Calculated properties

compound & symmetry & case & measured & method & remark & result \\
\hline
calcium iridate (CaIrO$_3$) & P6$_3$22, hexagonal & pressurized to 2 GPa & CaIrO3 (post-perovskite, Cmcm) at ambient pressure: band gap = 0.34 eV (resistivity) & HSE06 hybrid DFT & - & calculated band gap 0.00 eV \\
Hf$_4$Ni$_3$Co & Pmmm, orthorhombic & - & - & r2SCAN meta-GGA & - & calculated band gap 0.00 eV \\
Hf$_3$ScP$_2$ & P$\bar{4}$m2, tetragonal & - & - & DFT (PBEsol) & - & enthalpy of formation -0.95 eV per atom \\
In3Al2P2Sb3 & R3m & - & - & vdW-DF2 & doubtful: it includes the strain energy of another functional's geometry & enthalpy of formation -0.19 eV per atom \\